DFT results

## tetragonal LuY$_2$Cu [#123]
PBEsol results
volume: 24.8 Å³/atom

## Sr2LaTaO6 [R-3]
MACE-MPA-0 (machine-learned potential) results
volume: 15.6 Å³/atom

## trigonal thallium(I) sulfide [#164]
PBEsol results
remark: doubtful: it relaxed to a cell whose proportions differ from the given one's by over 8%
volume: 29.2 Å³/atom
experiment: volume = 28.71 Å³/atom (diffraction)

## SnGeC [F222]
r²SCAN results
volume: 18.8 Å³/atom

## tetragonal NbIr$_4$ [#87]
HISS results
volume: 14.5 Å³/atom

## TlInSeCl6 [I-4], -0.8% uniaxial strain along [001]
PBEsol results
volume: 25.6 Å³/atom

## Cu2GeTe3 [Imm2], -2.25% uniaxial strain along [001]
HISS results
volume: 26.6 Å³/atom

## monoclinic ordered SrSi$_{0.5}$Ge$_{0.5}$O$_3$ [#4]
MACE-MPA-0 (machine-learned potential) results
volume: 15.4 Å³/atom